DFT results

Br2I2Na2Sr [C2/m] by r2SCAN+rVV10 → atomic volume 35 Å³/atom
In2PmPrTe4 [P2/m] by r2SCAN+rVV10 → atomic volume 35 Å³/atom
Ba2Br6LiNa [P21/c] by r2SCAN+rVV10 → atomic volume 30 Å³/atom
MoTi2 [C2/m] by r2SCAN meta-GGA → atomic volume 16 Å³/atom
AsCo8Ga3Mn4 [R-3m] by r2SCAN meta-GGA → atomic volume 11 Å³/atom
Br2OOs [Immm] by r2SCAN+rVV10 → atomic volume 21 Å³/atom
AlMnO5P [P21/c] by r2SCAN+U → atomic volume 13 Å³/atom
Al2O3 [P21/c] by r2SCAN meta-GGA → atomic volume 10 Å³/atom [measured: Al2O3 (R-3c): volume 8.47 Å³/atom (diffraction)]